First-principles data

Formula & Symmetry & System & Method & Remark & Result & measured \\
\hline
F adatom on MnP-type PdSi(010), one per surface cell & - & surface area per cell: 137 Å² & r2SCAN + Boltzmann transport & this method missed its lab check on pure metals & diffuseness 1 - p of electron scattering (share of drift momentum lost, 0 if specular) 0.624; added resistivity times thickness per surface of a thick film (averaged over current directions) 14.34 μΩ cm nm; added resistivity times thickness per surface of a thick film (current along [100]) 11.84 μΩ cm nm; added resistivity times thickness per surface of a thick film (current along [001]) 16.83 μΩ cm nm; diffuse-scattering cross-section per defect 24.1 Å²; rise in resistivity times thickness over the clean surface's, scaled to one defect per nm² 5.53 μΩ cm nm & - \\
α-Al2O3 & R-3c & N on O's site next to N on O's site, charge -1, spin 1/2, about C1 symmetry, nucleus: N with 4 Al at 1.84 to 1.99 Å, part of the defect, 2.61 Å from the atom with the most spin & HSE06 & - & isotropic ¹⁴N hyperfine coupling a 18.6 MHz; axial ¹⁴N hyperfine coupling b (A∥ = a + 2b) 13.2 MHz; quadrupole coupling eQVzz/h of ¹⁴N 2.27 MHz; field-gradient asymmetry η 0.31; net spin on the atom (in its Voronoi cell) 0.254 electrons; net s spin on the atom (in its PAW sphere) 0.010 electrons & - \\
H_ad on the (111) face of Rh & - & 6 H adatoms per cell (10.6 nm⁻²), the most weakly bound one in its preferred site while the rest remain adsorbed & rev-vdW-DF2 & - & largest displacement of a host atom (in the cell, from all its H atoms together) 0.04 Å; strain energy of the host lattice (in the cell, from all its H atoms together) 0.06 eV & - \\
reaction Al(CH3CH(CH2)CH3)3(g) + Ti(N(CH3)2)3Cp(g) → TiAl(s) + 5 CH3C(CH2)CH3(g) + 3 HCN(g) + 7/2 H2(g) & - & - & rev-vdW-DF2 & this method missed its lab check, putting depositions too far uphill & electronic reaction energy 8.11 eV; reaction free energy with each gas at 1 bar (200 °C) 0.13 eV; reaction free energy with each gas at 1 bar (300 °C) -1.29 eV; reaction free energy with each gas at 1 bar (400 °C) -2.71 eV & - \\
elementary step MoO* → Mo* + O* on Mo(110) in the presence of 7.1 preadsorbed C* per nm² & - & periodic surface cell of 1.12 square nanometres & harmonic transition-state theory on RPBE//rev-vdW-DF2 & the surface itself rearranges; the layer rearranges into a lower form than its reference; the layer has a lower arrangement that the search missed; the layer rearranges into a higher form than its reference, and a lower one may exist; the search may have missed a lower arrangement of the layer; may include a further rebuilding of the surface; only an estimate, as no saddle converged & log10 of the backward rate constant in s⁻¹ (300 °C, per site at unit coverages) 3.9 & - \\
Fe interstitial in a-SiO$_2$ & - & charge state 0, averaged over the lowest-energy site in each cell & r2SCAN & this method missed its lab check; a learned potential made the glass & distance from Fe to its nearest atom 1.80 Å & - \\
gas-phase reaction Ta(N(CH3)2)5 → Ta(N(CH3)2)4 + N(CH3)2 & - & - & a collision-limit estimate on ωB97M(2)//PBE0-D3(BJ) with Lindemann falloff & not checked against measurements & log10 of an upper bound on the rate constant in s⁻¹ (300 °C, in 100 Pa of N2) -5.9 & - \\
Ti$_2$InC & P6$_3$/mmc, #194 & - & HSE06 & not checked against measurements & Fermi surface area summed over both spins 15.3 Å⁻²; mean Fermi velocity 6.64 ×10⁵ m/s; density of states at the Fermi level 0.221 states/(eV atom) & - \\
gaseous Se(SiH3)2⁺ & - & doublet, cation of: bis(silyl)selenium & ωB97X-D3(BJ) & - & Se-Si distance (center to ligand) 2.359 Å; Si-Se-Si angle 94 degrees & - \\
InGaZnO4 (R3m) with Nb on 25% of the Ga sites (3.1×10²¹ cm⁻³) & - & crystal with Ga and Zn in separate layers, periodic array of neutral dopants, at the undoped r2SCAN lattice, site symmetry m, no spin-orbit coupling & LAK on r2SCAN geometries & not checked against measurements; another form is close in energy, and other methods may prefer it; dopant states pin the Fermi level, so the carrier count is an estimate & mean energy of the second-lowest majority-spin Nb d level in the conduction band (above the valence band edge) 3.83 eV; bottom of the second-lowest majority-spin Nb d level in the conduction band (above the valence band edge) 3.46 eV; top of the second-lowest majority-spin Nb d level in the conduction band (above the valence band edge) 4.03 eV; filling of the second-lowest majority-spin Nb d level in the conduction band 34 %; share on Nb of the second-lowest majority-spin Nb d level in the conduction band 62 % & - \\
first transition state in the aqueous oxidation of the Si-Ge bond of Si(GeH3)(OH)2-GeH3 (a cluster model of SiGe) by HOCl & - & 3 further explicit waters, etchant at 1 mol/L, multistep oxidation; at this point: Si-O forms and H transfer & ωB97M-V/SMD//B3LYP-D4 & - & Si-Ge Wiberg bond order (bond to the leaving group) 0.89; intrinsic atomic orbital charge on the central Si 1.15 e; intrinsic atomic orbital charge on the leaving Ge 0.15 e; Si-O Wiberg bond order (forming bond) 0.25 & - \\
Ir(111) with adsorbed NF$_3$ and no other surface species or termination layer & - & adsorbed without dissociation, 0.98/nm² & r2SCAN+rVV10 & at best metastable, as a reacted form is lower in r2SCAN+rVV10 & net Bader charge on the adsorbate -0.11 e; work function change on adsorption -0.30 eV & - \\
Cu & Fm-3m & (210) surface, 16.0 Å slab, relaxed in the 1×1 cell, cut between atomic planes 0.80 Å apart & r2SCAN & - & work function 4.27 eV & work function = 4.37 eV ((210) face) \\
interstitial N in a stack of monoclinic HfO2(010) between Mo(110) electrodes & - & 1.4 Å from the electrode's outer plane at interface 1, 9.4×10¹³ per cm² & r2SCAN & one site in one model & number of Bader electrons that the electrode gains from the defect -1.23; length of the N atom's shortest bond, to Mo 2.12 Å; Bader charge of the N atom -1.65 e & - \\
gas-phase electron-impact dissociative ionization BF$_2$Cl + e⁻ → Cl⁺ + BF$_2$ + 2e⁻ & - & - & CCSD(T)//ωB97X-D3(BJ) & not checked against measurements & thermochemical threshold energy at 0 K 18.11 eV & - \\
interstitial C at the coincidence interface of Al3Sc(111) with Ta-terminated WC-type TaN(0001) & - & one solute atom per 0.87 nm², matched at 1:4 surface cells, rotated by 0°, TaN strained by -1.6% and -1.6% & r2SCAN & not checked against measurements; an idealized interface, with no sites tried inside the TaN; a lower, rearranged form isn't counted; the host has moments that may be an artifact; the conductor would break within itself first & free-surface segregation energy from an interstitial site in bulk Al3Sc (negative if bound) (solute on the TaN fracture surface) -1.30 eV & - \\
Mo(CO)6 adsorbed on bare amorphous InGaZnO4 & - & coverage 0.86 per nm², intact & r2SCAN+rVV10 & not checked against measurements; one small patch, and a learned potential made the glass & adsorption energy (negative if bound) -1.07 eV & - \\
Hf-doped InGaZnO$_4$ (R3m, 25% of Ga sites substituted, 3.1×10²¹ cm⁻³) & - & ordered uncharged dopants in a crystal with separate gallium and zinc layers, r2SCAN-optimized lattice of the undoped material, spin-orbit effects ignored & r2SCAN & the same calculation in HSE06 missed its lab check; the Fermi level is uncertain & Fermi level above the valence band edge 3.844 eV; rise of the absorption edge 2.099 eV & - \\
(11$\bar{2}$0) slab in vacuum with 10 cation layers cleaved from bulk wurtzite ZnO (space group P6_3mc) & - & under +2% biaxial strain, clean surfaces & r2SCAN on r2SCAN+rVV10 geometries & not checked against measurements & surface energy (mean of both faces, relative to the equally strained crystal) 1.09 J/m²; energy relative to the bulk wurtzite (P63mc) phase without strain 214.4 meV per cation; energy of the equally strained crystal that it was cut from relative to the bulk wurtzite (P63mc) phase without strain 8.4 meV per cation; magnitude of the difference between its faces' vacuum levels 0.01 eV & - \\
perovskite SrTiO$_3$:Zr (1 Zr_Ti per 4 f.u.) & - & (001) film coherently strained to SrMoO$_3$, space group P1, pseudocubic axes with a ≤ b & LDA & not checked against measurements; for one orientation of the dopants & lattice constant a 3.919 Å; lattice constant b 3.919 Å; lattice constant c 3.922 Å; volume per formula unit 60.23 Å³; mean bond angle at the anions that join octahedra 165.0 degrees; largest deviation of a cell angle from 90° 0.2 degrees & - \\
dissociative electron attachment to gas-phase Ru(C$_4$H$_6$)(CO)$_2$ producing Ru(C$_4$H$_6$)(CO)⁻ and CO & - & ligand: butadiene & B2GP-PLYP-D3(BJ)//ωB97X-D3(BJ) & not checked against measurements & thermochemical threshold energy at 0 K 1.08 eV & - \\
aqueous cleavage of the B-O bond of B(OH)2-OSi(OH)3 (a cluster model of borosilicate glass) by water (helped by acetic acid) & - & with 3 extra explicit water molecules and 1 M etchant, via an associative route & r2SCAN-D4/SMD//B3LYP-D4 & this method missed its lab check; the change with temperature is unreliable & log10 of the Eyring rate per bond in s⁻¹ (80 °C, 1 mol/L of etchant) 5.3 & - \\
amorphous In-Ga-Zn oxide (In:Ga:Zn = 1:1:2) & - & Ga atom (bonded to 4 O; 3.57 Å from the defect) at an O vacancy holding one H (charge -1; as H on metal; the missing O was bonded to 2 Ga and 1 Zn; nearest metals In at 1.8 Å, Zn at 2.1 Å, Ga at 2.7 Å, In at 3.0 Å and Ga at 3.1 Å) & r2SCAN & such values missed their lab check; a learned potential made the glass; it may ionize in a larger cell; metals trap two of the electrons, and in HSE06 such forms are almost never as stable as charge +1 & quadrupole coupling C_Q of ⁷¹Ga 20.6 MHz; field-gradient asymmetry η 0.34 & - \\
GaSb-I & - & carbon substituting for antimony, 1×10²⁰ cm⁻³ of defects in the -1 charge state, neglecting phonon-carrier scattering & r2SCAN + T-matrix and Boltzmann transport & this method missed its lab check on dopants that give free carriers; the defect's scattering is probably a little low & lattice thermal conductivity at 300 K (with only the defect's force-constant change) 24.8 W/(m K) & - \\
dried a-SiO$_2$ with strained, exposed Si sites and 1.4 free OH/nm² & - & PH3 adsorbed, 1.45 nm² periodic slab model & r2SCAN+rVV10 & one patch of a glass that a learned potential made; the slab has a lower form & shortest distance from the molecule's P to the surface's Si 2.35 Å; net Bader charge of the adsorbed molecule 0.10 e & - \\
gaseous CHCl2Br⁻ & - & doublet, in loosely held pieces, anion of: bromodichloromethane & ωB97X-D3(BJ) & - & zero-point energy 0.442 eV; lowest harmonic wavenumber 39 cm-1; highest harmonic wavenumber 3016 cm-1 & - \\
gas-phase protolysis Ta((CH3)3CN)(N(CH3)2)3 + HCl → Ta((CH3)3CN)(N(CH3)2)2Cl + HN(CH3)2 & - & - & ωB97M-V//ωB97X-D3(BJ) & this method missed its lab check on transition metals' reaction enthalpies & reaction enthalpy at 298 K -91.1 kJ/mol; Gibbs energy of reaction at 100 °C and 1 bar -103.5 kJ/mol; Gibbs energy of reaction at 200 °C and 1 bar -106.9 kJ/mol; Gibbs energy of reaction at 300 °C and 1 bar -110.1 kJ/mol; Gibbs energy of reaction at 400 °C and 1 bar -113.1 kJ/mol & - \\
the gas-phase dissociative ionization e⁻ + Mo(CO)3(PH3) → Mo(CO)2(PH3) + CO⁺ + 2 e⁻ & - & - & B2GP-PLYP-D3(BJ)//ωB97X-D3(BJ) & not checked against measurements & thermochemical threshold energy at 0 K 16.04 eV & - \\
clean (110) surface of tungsten & - & reaction Si2Cl6 → Si2Cl3* + Cl* + Cl* + Cl* (in which further bonds part too), 1.13 nm² periodic slab model & r2SCAN+rVV10 & - & Si-Cl distance at the transition state (a bond that the reaction breaks) 2.07 Å; lower bound on the transition state's imaginary frequency 119 cm-1; zero-point correction to the transition-state energy (relative to the separated reactants) -0.01 eV & - \\
Al & Fm$\bar{3}$m, #225 & substitutional lead atom & r2SCAN & - & relaxation volume (216-site supercell) 17.7 Å³; distance from the defect atom to the nearest Al atom 2.95 Å & - \\
amorphous indium gallium oxide with an atomic In:Ga ratio of 3:1 & - & O atom (bonded to 3 In; 3.39 Å from the defect) at interstitial H (charge -1; as H on metal; nearest metals In at 1.9 Å, In at 2.0 Å, Ga at 3.0 Å, In at 3.1 Å and In at 3.4 Å) & LAK on r2SCAN geometries & such values missed their lab check; a learned potential made the glass; usually not the lowest form at this charge; includes a lasting rearrangement of the glass & quadrupole coupling C_Q of ¹⁷O 4.34 MHz & - \\
OH/PtSi(011), Si-terminated, axes b < a < c & - & - & optB88-vdW//rev-vdW-DF2 & the same calculation in rev-vdW-DF2 missed its lab check & formation energy (against H2O(g) and H2(g)) -1.52 eV & - \\